Calculated properties

crystal	symmetry	system	method	remark	result	experiment
pyrite-type GeN2	Pa-3	-	MS0	-	calculated widest band gap in the vicinity of the Fermi level 3.119 eV; calculated energy gap between occupied and unoccupied states 3.119 eV	-
S4O15I2	P1	-	optB88-vdW	-	calculated widest band gap in the vicinity of the Fermi level 2.365 eV; calculated energy gap between occupied and unoccupied states 2.365 eV	-
alpha-NbO2	I41/a	neutral O vacancy (site 2 of 4), 48-atom cell	HSE06	-	calculated widest band gap in the vicinity of the Fermi level 0.938 eV; calculated energy gap between occupied and unoccupied states 0.938 eV	undoped NbO2 (I41/a): band gap = 0.88 eV
Rb2SeCl6	Fm-3m	S substituting for Se, 1 in 4	GW (G0W0 from PBEsol)	-	calculated widest band gap in the vicinity of the Fermi level 3.886 eV; calculated energy gap between occupied and unoccupied states 3.886 eV	-
Ba₂Ag₅BiS₆	C2/m	Se substitutional on S (SeS) (next to 1 Ag, 3 Ba and 2 Bi), 1/18 substitution	r²SCAN	-	calculated widest band gap in the vicinity of the Fermi level 1.525 eV; calculated energy gap between occupied and unoccupied states 1.525 eV	-
ScGeSb₃Te₇	P3m1	neutral Ge-on-Te antisite (GeTe) (site 2 of 7), 36-atom host supercell	SCAN0	doubtful	calculated widest band gap in the vicinity of the Fermi level 0.468 eV; calculated energy gap between occupied and unoccupied states 0.468 eV	-
wurtz-stannite Cu₂CdSiSe₄	-	Nb substitutional on Cd (NbCd), 1/4 substitution	HSE06	-	calculated widest band gap in the vicinity of the Fermi level 0.665 eV; calculated energy gap between occupied and unoccupied states 0.568 eV; total magnetic moment per cell 1 Bohr magnetons; largest on-site spin moment 0.748 Bohr magnetons	-
ε-FeSi	P213	-	HSE06	-	calculated widest band gap in the vicinity of the Fermi level 1.485 eV; calculated energy gap between occupied and unoccupied states 1.485 eV	band gap = 0.05 eV (B20 (ε))
delafossite CuGaO₂	-	Re substitutional on Ga (ReGa), Re doping level: 14.3%	r²SCAN	doubtful: the run may have ended in a false, metastable or unconverged electronic or spin state	calculated widest band gap in the vicinity of the Fermi level 0.791 eV; calculated energy gap between occupied and unoccupied states 0.000 eV	undoped CuGaO2 (R-3m): band gap = 2.55 eV (powder, optical absorption)
Ag₂ZnSnS₄	I4̄2m	Y substitutional on Ag (YAg), 1/8 substitution	HSE06	-	calculated widest band gap in the vicinity of the Fermi level 0.912 eV; calculated energy gap between occupied and unoccupied states 0.000 eV	-
wolframite-type ScNbO₄	P2/c	Ga substitutional on Sc (GaSc), 1/4 substitution	PBEsol+U	-	calculated widest band gap in the vicinity of the Fermi level 3.314 eV; calculated energy gap between occupied and unoccupied states 3.314 eV	undoped ScNbO4 (monoclinic wolframite-type, P2/c): band gap = 4.8 eV (powder, UV-vis diffuse reflectance)
H8CdCuO4Cl4	P-1	S substituting for Cl (2-fold site), 1 in 12	DD-RSH-CAM	doubtful	calculated widest band gap in the vicinity of the Fermi level 3.098 eV	-
V₄Co₅Sb₅	I4̄	neutral Sb-on-vanadium antisite (Sb_V), 28-atom host supercell	PBE0	-	calculated widest band gap in the vicinity of the Fermi level 1.865 eV; calculated energy gap between occupied and unoccupied states 1.865 eV	-
1T-HfSe2	P-3m1	Ga substituting for Hf, 11.1% Ga	HSE06+D3(BJ)	-	calculated widest band gap in the vicinity of the Fermi level 0.779 eV; calculated energy gap between occupied and unoccupied states 0.000 eV	undoped HfSe2 (CdI2 type, P-3m1): band gap = 1.13 eV (indirect, optical absorption)
NaBS₂	R3̄c	-	HSE06	-	calculated widest band gap in the vicinity of the Fermi level 3.587 eV; calculated energy gap between occupied and unoccupied states 3.587 eV	-
Ba₂BiTaO₆	R3̄	-	HSE06	-	calculated widest band gap in the vicinity of the Fermi level 3.609 eV; calculated energy gap between occupied and unoccupied states 3.609 eV	Ba2BiTaO6 (R-3): band gap = 3.2 eV (film, 40 nm, optical absorption)
H₂HgNCl	Pmma	neutral N interstitial (Nᵢ), 40-atom host supercell	GW (G0W0 from r2SCAN)	doubtful	calculated widest band gap in the vicinity of the Fermi level 2.894 eV	-
Fr₂NbSeBr₅	I4mm	neutral interstitial He atom (Heᵢ), 36-atom host supercell	DD-PBE0	-	calculated widest band gap in the vicinity of the Fermi level 3.248 eV; calculated energy gap between occupied and unoccupied states 3.248 eV	-
MgZrRhAl	F4̄3m	neutral Mg-on-Rh antisite (MgRh), 32-atom host supercell	HSE06	-	calculated widest band gap in the vicinity of the Fermi level 0.412 eV; calculated energy gap between occupied and unoccupied states 0.000 eV	-
NaYPO4F	C2/m	Hf substituting for Y, 1 in 4	HSE06	-	calculated widest band gap in the vicinity of the Fermi level 5.730 eV; calculated energy gap between occupied and unoccupied states 1.480 eV; total magnetic moment per cell 1 Bohr magnetons	-
zinc-blende AlAs	F-43m	-	HSE06	-	calculated widest band gap in the vicinity of the Fermi level 2.172 eV; calculated energy gap between occupied and unoccupied states 2.172 eV	band gap = 2.17 eV (298 K)
Na₂CdSiSe₄	I4̄2m	-	HSE06	-	calculated widest band gap in the vicinity of the Fermi level 2.752 eV; calculated energy gap between occupied and unoccupied states 2.752 eV	-
Pb₄S₃Te	Pm	-	HSE06	-	calculated widest band gap in the vicinity of the Fermi level 0.872 eV; calculated energy gap between occupied and unoccupied states 0.872 eV	-
ZnInGaSe₃Te	P1	neutral Se interstitial (Seᵢ), 35-atom host supercell	r²SCAN	-	calculated widest band gap in the vicinity of the Fermi level 1.424 eV; calculated energy gap between occupied and unoccupied states 1.424 eV	-
ScSi₂TaO₈	I4̄	neutral Si vacancy (VSi) (site 1 of 2), 48-atom host supercell	AM05	doubtful	calculated widest band gap in the vicinity of the Fermi level 2.695 eV	-
NiWO₄	P2/c	Pd substitutional on Ni (PdNi), Pd doping level: 25%	HSE06	not the ground state	calculated widest band gap in the vicinity of the Fermi level 2.387 eV; calculated energy gap between occupied and unoccupied states 2.387 eV; total magnetic moment per cell 4 Bohr magnetons; largest on-site spin moment 1.763 Bohr magnetons	NiWO4 (P2/c): optical gap = 3.0 eV (from a Tauc plot that assumes an indirect gap, at room temperature, by optical absorption, on a platelet of compacted powder)
Cd₃Zn₃S₄Se₂	P4̄m2	neutral Zn vacancy (VZn) (next to 2 S and 2 Se), 24-atom host supercell	HSE06	doubtful: the moment doesn't fit the electron count, so bands are partly filled on this k-mesh	calculated widest band gap in the vicinity of the Fermi level 1.556 eV; calculated energy gap between occupied and unoccupied states 0.000 eV; total magnetic moment per cell 1 Bohr magnetons; largest on-site spin moment 0.365 Bohr magnetons	-
SnBr₂	Pnma	neutral Br interstitial (Brᵢ), 24-atom host supercell	HSE06	-	calculated widest band gap in the vicinity of the Fermi level 2.650 eV; calculated energy gap between occupied and unoccupied states 0.000 eV	undoped SnBr2 (Pnma): band gap = 3.4 eV
Ga₂S₂Te	I4₁md	Au substitutional on Ga (AuGa), 1/12 substitution	HSE06	-	calculated widest band gap in the vicinity of the Fermi level 2.517 eV; calculated energy gap between occupied and unoccupied states 0.236 eV	-
BaCaZnSe₃	Cmcm	Sr substitutional on Ba (SrBa), 1/6 substitution	HSE06	-	calculated widest band gap in the vicinity of the Fermi level 2.812 eV; calculated energy gap between occupied and unoccupied states 2.812 eV	-
Ge₂Si₃	I4₁	Ga substitutional on Si (GaSi) (next to 1 Ge and 3 Si), 1/24 substitution	HSE06	-	calculated widest band gap in the vicinity of the Fermi level 0.923 eV; calculated energy gap between occupied and unoccupied states 0.000 eV	-
Si5Ge4Sn	C2	Sb substituting for Sn, 25% Sb	HSE06	doubtful: the k-mesh, or the interpolation on it, may be too coarse	calculated widest band gap in the vicinity of the Fermi level 0.874 eV	-